Simulation summary

formula, space group, case, functional, volume [Å³/atom], measured
Pt3Cd2Cu, P-3m1, -, r2SCAN, 16, -
In4AlN5, I-4m2, -, LDA, 14, -
Mg2HgSn, Fm-3m, -, PBEsol, 22, -
WPt4Al3, P4/mmm, -, PET-OMat-S (machine-learned potential), 15, -
NiAl3, Pmmm, -, rev-vdW-DF2, 14, -
zinc-blende BN, -, "biaxial ε∥ = -1%, (111) plane", PET-OMAD-S (machine-learned potential), 6, unstrained BN (F-43m): volume 5.91 Å³/atom (diffraction)
Mg2HgSeTe2, Cm, -, PBEsol, 31, -
Ca2BiCl, R-3m, -, r2SCAN, 31, -
Pt3Te2, R32, -, revTPSS, 21, -
LiNO3, R-3c, -, r2SCAN, 9, -
Sr2PdZn, R3m, -, LDA, 31, -
MgZnCd5Te7, Cm, -, r2SCAN, 34, -
YRh2Sn, I4/mmm, -, LDA, 17, -
AgHfPd, P4/nmm, -, SevenNet-l3i5 (machine-learned potential), 18, -
CaCu2GeS4, I222, -, PET-OMat-S (machine-learned potential), 21, -
BiNbO4, Cmc2_1, -, PBEsol, 14, BiNbO4 (P-1): volume 13.55 Å³/atom (diffraction)
BaAs2Bi, C2/m, -, r2SCAN+D3(BJ)-ATM, 31, -
Mg3BeSTe3, R3m, -, TM, 27, -
Mg5Se3Te2, R3m, -, MACE-MPA-0 (machine-learned potential), 30, -
HfSnO4, Cmmm, "biaxial ε∥ = -3%, (001) plane", r2SCAN, 12, -
ZrIrSb, F-43m, -, r2SCAN, 21, -
ZrMoSe3Te, P3m1, -, r2SCAN+rVV10, 24, -
HfSn3O8, I-42m, -, r2SCAN+rVV10, 11, -
Sr2Sn, Fm-3m, -, PET-OMAD-S (machine-learned potential), 41, Sr2Sn (Pnma): volume 37.94 Å³/atom (diffraction)